DFT results

formula; symmetry; system; observed; theory; remark; result
Ru₃Ge₂; P2₁/m; -; -; r2SCAN; -; "ρ 10.85 g cm⁻³; decomposition energy ΔEd (compound minus competing phases) 88 meV atom⁻¹; cohesive energy per atom 5.46 eV per atom; N(EF) 0.53 per eV per atom"
InAg₃GeO₅; P4/nmm; -; -; r2SCAN; -; cell volume per atom 13.6 A^3/atom
ZrInSbO₆; P2₁; -; -; r2SCAN+rVV10; -; formation energy -2.44 eV per atom
Hf₂SiN₄; Pnma; -; -; r2SCAN; -; formation energy -1.55 eV per atom
GeS₂; Fd-3m; -; GeS2 (P21/c): formation enthalpy -125 kJ/mol (at 298 K, by fluorine bomb calorimetry); r2SCAN+rVV10; -; formation energy -0.27 eV per atom
AlIn₂O₄; R-3m; -; -; r2SCAN; -; theoretical energy band gap 0.31 eV
PAt₃O₄; R3; -; -; r2SCAN+rVV10; -; formation energy -0.94 eV per atom
Al₂MoTi₅; I4/mmm; -; -; r2SCAN; -; "ρ 4.95 g cm⁻³; decomposition energy ΔEd (compound minus competing phases) 48 meV atom⁻¹; cohesive energy per atom 4.81 eV per atom; N(EF) 0.72 per eV per atom"
SrSn2Se5; P-1; -; -; r2SCAN; -; "ρ 5.01 g cm⁻³; decomposition energy ΔEd (compound minus competing phases) 82 meV atom⁻¹; cohesive energy per atom 3.45 eV per atom"
Mo₆Al₄O₁₅; R-3c; -; -; r2SCAN+U; -; magnetic moment per atom 0.00 μB/atom
IrNi₂Cr; P4₂/mmc; -; -; r2SCAN; -; "highest magnetic moment on any atom 2.57 μ_B; spontaneous magnetization 0.34 T; magnitude of the spin polarisation of the Fermi-level density of states 71 %; FM stabilisation energy against the most favourable competing order 20 meV per magnetic atom"
V₁₀ZrO₁₆; C222; -; -; r2SCAN+U; not an altermagnet, but too close in energy to one to be ranked; "current spin polarization along the optimal direction 0.00 %; maximum altermagnetic spin splitting 0.00 eV; average AM spin splitting 0.000 eV"
AuNiTe; P4/nmm; -; -; r2SCAN+rVV10; -; "highest magnetic moment on any atom 0.49 μ_B; spontaneous magnetization 0.10 T; magnitude of the spin polarisation of the Fermi-level density of states 14 %; FM stabilisation energy against the most favourable competing order 8 meV per magnetic atom"
CuSrN (001); P4₂/mmc; -; -; r2SCAN; -; vacuum work function 1.81 eV
TiTcO4; P21/c; -; -; r2SCAN; -; formation energy -2.49 eV per atom
Mg₂TiCN₄; P-3m1; -; -; r2SCAN+rVV10; -; "ρ 3.44 g cm⁻³; decomposition energy ΔEd (compound minus competing phases) 33 meV atom⁻¹; cohesive energy per atom 5.61 eV per atom"
AlTi₂N MAX phase; -; -; bulk modulus 169 GPa (MAX phase); r2SCAN; -; B0 168 GPa
InAl2MoO6; P-3m1; -; -; r2SCAN; -; cell volume per atom 10.6 A^3/atom
MgPbO₃; R3c; light: lamp, lifetime: 1, gap: HSE06, bands: semilocal; -; HSE06, with r2SCAN's spin-orbit correction; -; theoretical absorber band gap in the cell 2.07 eV
LiLuN₃O₉Cl; P1; -; -; GW (G0W0 from r2SCAN); -; theoretical energy band gap 8.33 eV
Fe6NiRh4Ga; P4/mmm; -; -; r2SCAN; -; "highest magnetic moment on any atom 3.40 μ_B; spontaneous magnetization 1.68 T; magnitude of the spin polarisation of the Fermi-level density of states 57 %; FM stabilisation energy against the most favourable competing order 29 meV per magnetic atom"
WNbSrTe₅; P1; -; -; r2SCAN; -; cell volume per atom 30.8 A^3/atom
Li4BaAl2P4; Immm; -; -; r2SCAN; -; theoretical energy band gap 1.14 eV
GaMn₂NbC₂; P6₃/mmc; double counting: fixed, bands: r2scan, kelvin: 600; -; r2SCAN+DMFT at 600 K with a fixed double counting, paramagnetic; -; "Eg (DMFT, paramagnetic) 0.0 eV; largest long-lived local moment of the paramagnet along a single axis from dynamical mean-field theory 1.07 μ_B; largest DMFT instantaneous on-site magnetic moment (z component) 2.19 μ_B"
MnRuCu3As; P3m1; -; -; r2SCAN; -; cell volume per atom 13.2 A^3/atom
CaCu4Mn2O8; I4/mmm; -; -; r2SCAN+U; -; magnetic moment per atom 0.27 μB/atom
FeMn₃Cu₄Lu₈O₂₀; Pm; -; -; r2SCAN+U; -; "modulus of rigidity (G) 47 GPa; elastic modulus 128 GPa"
AgScC; P4/mmm; -; -; r2SCAN; -; formation energy -0.37 eV per atom
ZrMgN₂; R-3m; -; -; HSE06; -; cell volume per atom 11.4 A^3/atom
Ta₅LaN₄; Pmmm; -; -; r2SCAN; -; theoretical energy band gap 0.00 eV
Ni₂La₃O₇ (201); Cmcm; -; -; r2SCAN; -; E_surf 1.26 J/m2
MoCa₃O₅; P2₁/c; -; -; r2SCAN; -; magnetic moment per atom 0.00 μB/atom